Calculated properties

Task: estimate the HSE result for Pb4SSe2Te (P2/m) (-0.8% biaxial strain in the (001) plane).
Answer: computed smallest valence-to-conduction band gap at the same k-point 0.606 eV

Q: What does HSE give for BeZn3O4 (I-42m) (at 7.5 GPa)?
A: The computed band gap is 3.51 eV.

Task: estimate the WC result for B3As2Sb (P3m1) (-0.75% biaxial strain in the (10-10) plane).
Answer: computed band gap 0.71 eV

Q: What does HSE06+D3(BJ) give for 1T-SnSe2 (+1.5% uniaxial strain along [1-100])?
A: The computed band gap is 1.22 eV.
Experiment gives unstrained SnSe2 (CdI2 type (C6), P-3m1) a band gap of 1.0 eV (indirect).

Q: What does PBEsol+D3(BJ) give for Al5BiAs2Se3 (Pmm2)?
A: The formation enthalpy is -0.39 eV per atom.

Task: estimate the HSE result for AlIn3P4 (P-43m) (-3% uniaxial strain along [111]).
Answer: computed band gap 1.97 eV
Measurements on AlIn3P4 (alloy, P63mc) find a band gap of 2.05 eV (nanostructure, 300 K, cathodoluminescence).

Q: What does r²SCAN give for chalcopyrite ZnSiSb2 (-0.5% biaxial strain in the (100) plane)?
A: The cell volume per atom is 27.3 Å³/atom.

Task: estimate the DD-RSH-CAM result for ZnHfO3 (R3c).
Answer: computed smallest valence-to-conduction band gap at the same k-point 6.774 eV

Q: What does GGA-PBEsol give for rock-salt InP (-0.75% uniaxial strain along [111])?
A: The cell volume per atom is 20.3 Å³/atom.
When unstrained InP (F-43m) is measured, the volume is 25.03 Å³/atom (diffraction).

Task: estimate the r²SCAN result for C15 TaCr2 (+1% uniaxial strain along [111]).
Answer: frequency of the lowest Γ-point optical mode (negative values denote imaginary frequencies) 151.4 1/cm

Task: estimate the HSE result for AgGaCl3Br (P1) (+2% uniaxial strain along [100]).
Answer: frequency of the lowest Γ-point optical mode (negative values denote imaginary frequencies) 23.98 1/cm

Q: What does GGA-PBEsol give for Sn3Ge2CPb2 (R3m)?
A: The density is 6.740 g/cm^3, the ⟨dNN⟩ is 2.479 Å, the cell length a is 4.277 Å, the lattice constant c is 43.28 Å, the average distance between Ge and its 4 nearest neighbours is 2.585 Å and the average distance between C and its 4 nearest neighbours is 2.394 Å.